Simulation summary

DFT (PBEsol) gives KInP₂S₇ in C2 (under 1 GPa) an average volume per atom of 23.5 Å³/atom. Measurements on KInP2S7 (C2) at ambient pressure find a volume of 24.74 Å³/atom (diffraction).
r2SCAN meta-GGA gives Ag₂CaGe in Fm3̄m an average volume per atom of 19.8 Å³/atom.
DFT (PBEsol) predicts that Zr2GaB in R-3m has an average volume per atom of 17.1 Å³/atom.
HSE06 hybrid DFT predicts that Ti₆PdIn in Pm3̄ (under 1.5 GPa) has an average volume per atom of 16.7 Å³/atom.
DFT (PBEsol) gives CSi5 in C222 (+1.5% biaxial strain in the (010) plane) an average volume per atom of 16.5 Å³/atom.
DFT (PBEsol) gives Mn₃GaVSe₈ in R3m (under biaxial strain of -1% in the (0001) plane) (remark: doubtful) an average volume per atom of 18.8 Å³/atom.
PET-OMAD-S+D3(BJ) (machine-learned potential) predicts that SbSe₂ in C2/m (under biaxial strain of -1% in the (001) plane) has an average volume per atom of 24.0 Å³/atom.
WC predicts that Li2HCl in R-3m (+1% biaxial strain in the (0001) plane) has an average volume per atom of 13.2 Å³/atom.
DFT (PBEsol) gives Ti₃Co₂Ni in C2/c an average volume per atom of 13.0 Å³/atom.
DFT-LDA predicts that CsRb₃Pd₂H₈ in P4̄ (under 1 GPa) has an average volume per atom of 18.7 Å³/atom.
r2SCAN-L predicts that LaZrPd6 in P4/mmm (+1.5% uniaxial strain along [100]) has an average volume per atom of 17.7 Å³/atom.
HSE06 hybrid DFT predicts that CeZnIn in P6₃/mmc (remark: doubtful: the run may have ended in a false, metastable or unconverged electronic or spin state) has an average volume per atom of 24.1 Å³/atom.
rev-vdW-DF2 predicts that Ge₂ZnO₂Cl₂ in C2/m has an average volume per atom of 17.6 Å³/atom.
r2SCAN+SOC gives Fr₃HCl₂ in P3̄m1 an average volume per atom of 42.1 Å³/atom.
HSE06+D3 gives In₂Ga₂SSe₃ in Pm an average volume per atom of 26.9 Å³/atom.
SevenNet-l3i5 (machine-learned potential) predicts that CeSi in Pnma has an average volume per atom of 23.2 Å³/atom. Experimentally, CeSi (Pnma) has a volume of 24.42 Å³/atom (diffraction).